monoclinic WZrGe2Si2 (C2, monoclinic) / PET-OMat-S (machine-learned potential) / G_VRH: 103.4 GPa / E_VRH: 251.7 GPa / Hill-averaged Poisson ratio: 0.217 / polycrystalline longitudinal sound velocity: 5.870 km/s / polycrystalline transverse sound velocity: 3.529 km/s / Debye temperature from elastic constants: 462.3 K
orthorhombic TiHfCuAs3 (Pmm2, orthorhombic) / PET-OMat-S (machine-learned potential) / G_VRH: 40.07 GPa / E_VRH: 107.1 GPa / Hill-averaged Poisson ratio: 0.336 / polycrystalline longitudinal sound velocity: 4.444 km/s / polycrystalline transverse sound velocity: 2.208 km/s / Debye temperature from elastic constants: 285.1 K
Al4P2AsSb (Cm) / PET-OMAD-S (machine-learned potential) / G_VRH: 35.90 GPa / E_VRH: 91.82 GPa / Hill-averaged Poisson ratio: 0.279 / empirically predicted hardness HV: 5.420 GPa / polycrystalline longitudinal sound velocity: 5.943 km/s / polycrystalline transverse sound velocity: 3.290 km/s
tetragonal Al2BiLaO6 (P4/mmm, tetragonal) / DFT (PBE) / G_VRH: 121.4 GPa / E_VRH: 300.4 GPa / C11: 317.0 GPa / C12: 127.6 GPa / C13: 126.7 GPa
alpha-magnesium dichloride (R-3m, rhombohedral) / r2SCAN+D4 / G_VRH: 13.14 GPa / E_VRH: 32.88 GPa / C11: 76.90 GPa / C12: 19.10 GPa / C13: 6.56 GPa
orthorhombic Ag7Zn (Pmm2, orthorhombic) / MACE-MPA-0 (machine-learned potential) / G_VRH: 23.58 GPa / E_VRH: 64.30 GPa
tetragonal ordered Ge0.25Si0.75 (P-4m2, tetragonal) / DFT (PBE) / G_VRH: 59.63 GPa / E_VRH: 143.9 GPa / C11: 169.7 GPa / C12: 25.35 GPa / C13: 51.53 GPa
trigonal Ga5BAs6 (P3m1, trigonal) / DFT (r2SCAN) / G_VRH: 50.49 GPa / E_VRH: 124.7 GPa / C11: 146.7 GPa / C12: 46.64 GPa / C13: 36.23 GPa
trigonal ordered Sn1.5Ge0.5C (P3m1, trigonal) / PET-OMat-S (machine-learned potential) / G_VRH: 34.22 GPa / E_VRH: 88.96 GPa / C11: 113.9 GPa / C12: 37.14 GPa / C13: 60.32 GPa / C33: 133.6 GPa
gamma-molybdenum monocarbide / SevenNet-0 (machine-learned potential) / G_VRH: 135.9 GPa / E_VRH: 361.3 GPa / C11: 469.3 GPa / C12: 258.9 GPa / C13: 262.2 GPa / C33: 725.9 GPa
cinnabar-type mercuric telluride / optB88-vdW / G_VRH: 11.57 GPa / E_VRH: 29.70 GPa / C11: 36.05 GPa / C12: 10.31 GPa / C13: 18.28 GPa / C33: 44.15 GPa [experiment: HgTe (F-43m): shear modulus = 14.6 GPa (290 K, Hill average from single-crystal stiffnesses), Young's modulus = 39.4 GPa (290 K, Hill average from single-crystal stiffnesses)]
orthorhombic WHfSi4 (F222, orthorhombic) / MACE-MPA-0 (machine-learned potential) / G_VRH: 111.3 GPa / E_VRH: 278.7 GPa / Hill-averaged Poisson ratio: 0.251 / polycrystalline longitudinal sound velocity: 6.140 km/s / polycrystalline transverse sound velocity: 3.538 km/s / Debye temperature from elastic constants: 476.7 K
triclinic HgCuAg2As2S6 (P1, triclinic) / PET-OMat-S (machine-learned potential) / G_VRH: 14.26 GPa / E_VRH: 37.29 GPa / Hill-averaged Poisson ratio: 0.308 / polycrystalline longitudinal sound velocity: 3.178 km/s / polycrystalline transverse sound velocity: 1.675 km/s / Debye temperature from elastic constants: 197.8 K
hexagonal Na2S (sodium sulphide) (P63/mmc, hexagonal) / PBE+D4 / G_VRH: 9.23 GPa / E_VRH: 25.12 GPa / C11: 53.68 GPa / C12: 47.86 GPa / C13: 15.05 GPa
tetragonal SrMnAsBi (I4/mmm, tetragonal) / PET-OMat-S (machine-learned potential) / G_VRH: 20.95 GPa / E_VRH: 43.86 GPa / C11: 57.50 GPa / C12: 1.97 GPa / C13: 3.97 GPa / C33: 22.59 GPa
monoclinic PdNiGeSi (Pm, monoclinic) / MACE-MPA-0 (machine-learned potential) / G_VRH: 56.38 GPa / E_VRH: 148.8 GPa
Ni7Au (Fm-3m) / EAM (force field) / G_VRH: 69.46 GPa / E_VRH: 183.2 GPa / C11: 221.7 GPa / C12: 141.9 GPa / C44: 100.6 GPa / Hill-averaged Poisson ratio: 0.319
TaVMo2P4 (Pmm2) / PET-OMat-S (machine-learned potential) / G_VRH: 123.4 GPa / E_VRH: 304.4 GPa / Hill-averaged Poisson ratio: 0.234 / polycrystalline longitudinal sound velocity: 6.744 km/s / polycrystalline transverse sound velocity: 3.975 km/s / Debye temperature from elastic constants: 537.1 K
trigonal Ga2AlN3 (P3m1, trigonal) / DFT (r2SCAN) / G_VRH: 118.4 GPa / E_VRH: 297.1 GPa / C11: 397.8 GPa / C12: 120.8 GPa / C13: 86.27 GPa
orthorhombic ordered Cd0.25Mg0.75Se0.25Te0.75 (Pmm2, orthorhombic) / MACE-MPA-0 (machine-learned potential) / G_VRH: 12.73 GPa / E_VRH: 34.15 GPa / Hill-averaged Poisson ratio: 0.342 / polycrystalline longitudinal sound velocity: 3.611 km/s / polycrystalline transverse sound velocity: 1.771 km/s / Debye temperature from elastic constants: 184.4 K
trigonal ordered GaSe0.75S0.25 (P3m1, trigonal) / SevenNet-l3i5+D3(BJ) (machine-learned potential) / G_VRH: 14.32 GPa / E_VRH: 37.92 GPa / C11: 87.05 GPa / C12: 38.28 GPa / C13: 13.36 GPa / C33: 45.55 GPa
rhombohedral Mn2PBr (R-3m, rhombohedral) / SevenNet-0 (machine-learned potential) (remark: not the ground state) / G_VRH: 17.04 GPa / E_VRH: 46.86 GPa / C11: 109.5 GPa / C12: 52.92 GPa / C13: 32.81 GPa / C33: 106.8 GPa
tetragonal ordered In0.5Ga0.5Se (P4/mmm, tetragonal) / SevenNet-l3i5 (machine-learned potential) / G_VRH: 20.68 GPa / E_VRH: 54.07 GPa / C11: 72.57 GPa / C12: 39.86 GPa / C13: 27.26 GPa / C33: 87.64 GPa
TiN (titanium mononitride) / SevenNet-0 (machine-learned potential) / G_VRH: 144.3 GPa / E_VRH: 372.6 GPa / C11: 645.1 GPa / C12: 122.0 GPa / C44: 94.76 GPa / Hill-averaged Poisson ratio: 0.290 [experiment: shear modulus = 210 GPa (polycrystal, 298 K), Young's modulus = 350 GPa, C11 = 625 GPa (cubic), C12 = 165 GPa (cubic), C44 = 163 GPa (cubic), Poisson's ratio = 0.25]
cubic InB3N4 (P-43m, cubic) / GFN1-xTB (tight binding) / G_VRH: 123.7 GPa / E_VRH: 318.4 GPa / C11: 382.6 GPa / C12: 182.5 GPa / C44: 142.6 GPa / Hill-averaged Poisson ratio: 0.287
In3PAsSb (P3m1) / SevenNet-l3i5 (machine-learned potential) / G_VRH: 19.88 GPa / E_VRH: 51.55 GPa / C11: 69.61 GPa / C12: 29.03 GPa / C13: 25.76 GPa / C33: 80.67 GPa
L12 Ir3Ta / PET-OMat-S (machine-learned potential) / G_VRH: 200.2 GPa / E_VRH: 493.6 GPa / C11: 501.9 GPa / C12: 210.6 GPa / C44: 247.8 GPa / Hill-averaged Poisson ratio: 0.233
trigonal Au3CsSe2 (P-3m1, trigonal) / MACE-MPA-0 (machine-learned potential) / G_VRH: 3.05 GPa / E_VRH: 8.02 GPa / C11: 15.44 GPa / C12: 8.30 GPa / C13: 5.76 GPa / C33: 5.86 GPa
tellurium-I / RPBE+D3 / G_VRH: 16.51 GPa / E_VRH: 39.77 GPa / C11: 33.76 GPa / C12: 6.73 GPa / C13: 19.22 GPa / C33: 63.95 GPa [experiment: shear modulus = 16 GPa (trigonal), Young's modulus = 40 GPa (hexagonal), C11 = 33 GPa, C12 = 9 GPa (single crystal, 293 K, ultrasonic), C13 = 25.7 GPa (single crystal), C33 = 72.2 GPa (single crystal, 295 K, sound velocity)]
rhombohedral MoWHfC2 (R3m, rhombohedral) / PET-OMat-S (machine-learned potential) / G_VRH: 123.0 GPa / E_VRH: 313.0 GPa / C11: 405.4 GPa / C12: 122.6 GPa / C13: 151.9 GPa / C33: 400.6 GPa
orthorhombic BiNbO4 (bismuth niobate) (Cmmm, orthorhombic) / PET-OMAD-S (machine-learned potential) / G_VRH: 59.99 GPa / E_VRH: 159.3 GPa
trigonal AlBaSiH (P3m1, trigonal) / rVV10 / G_VRH: 38.01 GPa / E_VRH: 90.89 GPa / C11: 123.3 GPa / C12: 29.34 GPa / C13: 23.92 GPa